DFT results

Compound, Space group, Case, Method, Remark, Result, measured
Hf3Zr2N5, Immm, -, PET-MAD-S 1.6 (machine-learned potential), -, formation energy -1.94 eV per atom, -
InGa2Al3N6, Cm, "carbon on the nitrogen site (next to 1 Al, 1 Ga and 2 In), on 1 of 18 sublattice sites", PBEsol, doubtful: two programs disagree under PBEsol, net spin moment of the cell 0.998 μB, -
HgIn, R-3m, "neutral oxygen in an interstitial position, 32-atom host supercell", PBE, -, density of states within about 0.4 eV of the Fermi level 0.399 states/eV per atom, -
InP, -, "(110) film, ca. 8 Å thick, outermost phosphorus exchanged for antimony", LDA, -, electron affinity 3.91 eV, -
L21 TiRu2Al, -, "hafnium on the titanium site, on 1 of 8 sublattice sites", PBE, doubtful, density of states within about 0.4 eV of the Fermi level 0.728 states/eV per atom, -
Sn3S2TeSe3, -, sheet, HSE06, doubtful, ionization potential 6.42 eV, -
GeSi4, C2/m, "(100) surface, 11.3 Å slab, dangling bonds saturated with H", PBE, -, electron affinity 3.65 eV, -
3C-SiC, -, "(110) surface, 6.2 Å slab, dangling bonds saturated with H", PBE, -, electron affinity 2.70 eV, -
B2CSe, R3m, -, r2SCAN+rVV10, doubtful, mean electron effective mass 0.50 electron masses, -
InGaSSe, P-6m2, -, PBE+D3(BJ), -, lattice constant a 3.818 Å; lattice constant c 16.08 Å, -
SbVO4, I-4m2, -, PET-OMat-S (machine-learned potential), not the ground state, volume 12.9 Å³ per atom, -
WMo2S2Se4, -, sheet, revPBE, -, ionization potential 5.32 eV, -
AuCuIn2, P-3m1, "(10-10) surface, d_slab = 7.3 Å", AM05, -, work function 3.73 eV, -
CaZn2AsBi, P3m1, "neutral interstitial bismuth, 30-atom supercell, elemental reference states", PBE, -, formation energy 2.66 eV, -
MgZrSb2, R-3m, "Sn substituting for Sb, 1 in 14", PBEsol, -, lattice constant a 3.982 Å; lattice constant c 21.78 Å; mean distance from the doped site to its 6 nearest neighbours 2.947 Å; change in volume per atom -0.279 %, -
CuAl7, C2/m, "neutral copper-on-aluminum antisite (site 2 of 4), aluminum-rich, 24 atoms/cell", PET-OMat-S (machine-learned potential), -, formation energy 0.09 eV, -
Be2Zn4TeS2Se3, Cm, -, PBE, doubtful, hole mass (harmonic mean over directions) 0.340 m_e, -
rutile GeO2, P42/mnm, "phosphorus on the oxygen site, on 1 of 16 sublattice sites", SevenNet-0 (machine-learned potential), -, substitution energy 6.13 eV, -
C, R-3, "(10-11) surface, 10.3 Å slab, dangling bonds saturated with H", non-SCC DFTB+LJ (tight binding), -, calculated smallest direct gap 6.898 eV, "bulk C (diamond, Fd-3m): smallest direct gap 7.3 eV (298 K)"
SnGeSi, C2/m, "(100) surface, 18.7 Å slab, dangling bonds saturated with H", PET-OMAD-S (machine-learned potential), -, surface energy relative to the bulk and H2 molecules 0.428 J/m², -
SnGeCr4Si2Se12, -, sheet, HSE06, -, net magnetic moment 0.60 μB per atom, -
Si2CGe, R3m, -, PBEsol, -, lattice constant a 3.508 Å; lattice constant c 17.68 Å; density 3.724 g/cm³; mean distance to the nearest neighbour 2.041 Å; shortest distance between two atoms 1.897 Å, -
MgZn3O4, Pm-3m, -, PBEsol+D3(BJ)+U, -, calculated widest gap near the Fermi level 1.810 eV; calculated gap between filled and empty levels 1.810 eV, "MgZn3O4 (alloy, P63mc): band gap 3.83 eV (film, optical absorption)"
NbWReS6, Cm, "sheet, 2 layers thick", rev-vdW-DF2, doubtful, ionization potential 5.42 eV, -